Calculated properties

Crystal & Space group & Method & Result & measured \\
\hline
CaMoO4 & F-43m & r2SCAN & ΔHf -2.57 eV atom⁻¹ & CaMoO4 (I41/a): formation enthalpy -1546 kJ/mol (298 K, Kubaschewski's thermochemical tables) \\
GdScO3 & #62 & r2SCAN & density 6.65 g cm⁻³; decomposition energy (negative if stable) -6 meV per atom; cohesive energy (E_coh) 7.10 eV atom⁻¹ & density 6.638 g/cm³ (perovskite, from unit-cell volume) \\
Ag2Ga2Te3S & #5 & HSE06+D3 & K_HSE06 54 GPa; elastic shear modulus μ at the HSE06 level 18 GPa; HSE06 Young's modulus 49 GPa; mean sound velocity vm 1.955 km s⁻¹; smallest directional shear modulus 10.2 GPa & - \\
Li2ZnSnS4 & #7 & r2SCAN & net magnetization 0.00 μ_B/atom & - \\
Li2B2Se5 & #15 & HSE06 & calculated min. direct gap 2.71 eV; calculated band gap with SOC 2.48 eV & - \\
Na3AsS4 & I-43m & HSE06 & calculated Eg 2.69 eV & - \\
Ag3AsSe4 & #31 & r2SCAN+rVV10 & V/N 24.6 Å³ per atom & - \\
Cs2RbAu3As2 & R-3m & HSE06 & calculated Eg 1.82 eV & - \\
pseudobrookite-type FeTi2O5 & - & the RPA on the spins' coupling (on r2SCAN+U's orbitals) & E_AFM − EFM (RPA) -14 meV per magnetic atom; RPA superexchange coupling across one anion -6.8 meV & - \\
CsAlS2 & #15 & diffusion Monte Carlo on cohesion (with LDA's fixed nodes) & diffusion Monte Carlo cohesive energy 4.14 eV atom⁻¹ & - \\
Mn4Co5Ga (0001) & #166 & r2SCAN & surface energy 2.31 J/m2 & - \\
Ca3Ga2O6 & #139 & HSE06 & V/N 12.2 Å³ per atom & - \\